Computed values

PET-OMat-S (machine-learned potential) run on OsAl2B2 [P4/mbm] finished: E_f = -0.21 eV/atom
GGA-PBEsol run on NbRhAu(110) [I4mm], 9.5 Å film finished: E_surf = 1.75 J m-2
GGA-PBEsol run on MgTiNi2Sb2 [I-42d], Te substitutional on Sb (Te_Sb), 25% Te finished: calculated largest spacing between adjacent energy levels near the Fermi level = 0.369 eV, calculated E_LUMO − E_HOMO = 0.000 eV [experimental value: undoped MgTiNi2Sb2 (alloy, F-43m): band gap = 0.22 eV (thermal activation of electrical conductivity)]
r2SCAN+D3(BJ) run on VSnPtS6 [Cm], neutral vanadium self-interstitial, 27-atom cell finished: DOS near E_F (about ±0.4 eV) = 0.203 states/eV per atom, spin polarisation in the vicinity of the Fermi level = 88.08 %, total spin moment m_s of the cell = 8 Bohr magnetons, maximum site-projected spin moment = 1.879 Bohr magnetons